First-principles data

[HSE] CuCd2AlTe4 [I-42m]: theoretical band gap E_g = 1.8 eV
[GW (G0W0 from r2SCAN)] RbMgAs [P4/nmm], start: r²SCAN: theoretical band gap E_g = 2.2 eV
[HSE] delafossite AgFeO2 [R-3m]: theoretical band gap E_g = 2.4 eV [measured: optical gap = 1.82 eV (3-layer polytype, powder, diffuse reflectance)]
[r²SCAN] Ba6Ga12O25 [C2]: theoretical band gap E_g = 3.6 eV
[HSE] BeIr16O48Y7 [P31m]: theoretical band gap E_g = 0.3 eV
[r2SCAN+U] CuLaNi2O12Sr2Te2 [P21]: theoretical band gap E_g = 0.7 eV
[HSE] B2O6Zn3 [R-3c]: theoretical band gap E_g = 3.9 eV
[HSE] zinc-blende InAs [F-43m]: theoretical band gap E_g = 0.4 eV [measured: band gap = 0.36 eV (zinc blende)]
[r²SCAN] LaCo2B2 [I4/mmm]: theoretical band gap E_g = 0.0 eV [measured: band gap = 0 eV (metallic, no gap)]
[HSE] Hf3N6Y2 [C2/m]: theoretical band gap E_g = 1.5 eV
[HSE] BaNb2O6 [P-3c1]: theoretical band gap E_g = 5.4 eV [measured: BaNb2O6 (C2221): band gap = 3.84 eV (powder, diffuse reflectance)]
[r²SCAN] GeNi8Si12Zn3 [P1]: theoretical band gap E_g = 0.0 eV
[r²SCAN] cubic Lu2O3: theoretical band gap E_g = 4.1 eV [measured: band gap = 5.5 eV (optical edge)]
[HSE] Ga2O4Sr [Pnma]: theoretical band gap E_g = 4.7 eV [measured: Ga2O4Sr (phase not stated): optical gap = 4.7 eV (optical absorption)]
[HSE] NO6Ta3 [Cc]: theoretical band gap E_g = 3.1 eV
[HSE] MgO3Si [Pbcn]: theoretical band gap E_g = 6.6 eV [measured: MgO3Si (enstatite, Pbca): band gap = 8.8 eV (300 K, normal-incidence specular reflectance)]